Task: estimate the hybrid DFT (HSE06) result for ilmenite-type TiZnO$_3$.
Answer: average volume per atom 10 A^3/atom

Q: What does hybrid DFT (HSE06) give for Bi$_3$Zn$_2$Ba$_4$P (Cm, monoclinic)?
A: The average volume per atom is 36 A^3/atom.

Task: estimate the DFT (r2SCAN) result for wurtzite BAs (at 8 GPa).
Answer: average volume per atom 13 A^3/atom
Experiment gives BAs (F-43m) at ambient pressure a volume of 13.63 Å³/atom (diffraction).

Q: What does DFT-LDA give for SnRhIrMn (Pmmm, orthorhombic) (remark: not the ground state)?
A: The average volume per atom is 15 A^3/atom.

Task: estimate the SevenNet-l3i5 (machine-learned potential) result for HgRh$_2$Nb (I4/mmm, tetragonal) (+2% biaxial strain in the (001) plane) (remark: doubtful: it relaxed to a cell whose proportions differ from the given one's by over 8%).
Answer: average volume per atom 17 A^3/atom

Q: What does mBEEF give for PdPtRhY (Pmmm, orthorhombic)?
A: The average volume per atom is 17 A^3/atom.

Task: estimate the DFT (r2SCAN) result for osbornite (TiN) (+1% biaxial strain in the (111) plane).
Answer: average volume per atom 10 A^3/atom
As measured, unstrained TiN (Fm-3m) has a volume of 9.49 Å³/atom (diffraction).

Q: What does rMS-RPBEl give for PdPt$_3$ (I4/mmm, tetragonal) (+1.5% biaxial strain in the (001) plane)?
A: The average volume per atom is 15 A^3/atom.

Q: What does DFT (r2SCAN) give for Ga$_3$In$_4$P$_3$As$_4$ (R3m, rhombohedral) (+1.5% uniaxial strain along [0001])?
A: The average volume per atom is 25 A^3/atom.

Task: estimate the DFT-LDA result for IrAgK$_2$Cl$_6$ (P$\bar{3}$m1, trigonal) (+1% uniaxial strain along [1-100]).
Answer: average volume per atom 25 A^3/atom

Q: What does DFT (PBEsol) give for Ga$_2$In$_3$As$_4$Sb (R3m, rhombohedral) (+1% biaxial strain in the (0001) plane)?
A: The average volume per atom is 28 A^3/atom.

Task: estimate the DFT-LDA result for Al$_2$TeSeAt$_2$ (P$\bar{1}$, triclinic).
Answer: average volume per atom 34 A^3/atom

Q: What does hybrid DFT (HSE06) give for AlGaZn$_3$S$_6$ (R3m, rhombohedral)?
A: The average volume per atom is 20 A^3/atom.

Task: estimate the HISS result for Zn$_2$ZrY (Amm2, orthorhombic).
Answer: average volume per atom 21 A^3/atom

Q: What does DFT (r2SCAN) give for AuCs$_3$IBr (Imm2, orthorhombic)?
A: The average volume per atom is 52 A^3/atom.

Task: estimate the DFT (r2SCAN) result for Cs$_2$Mg$_2$SbBi (P4mm, tetragonal).
Answer: average volume per atom 38 A^3/atom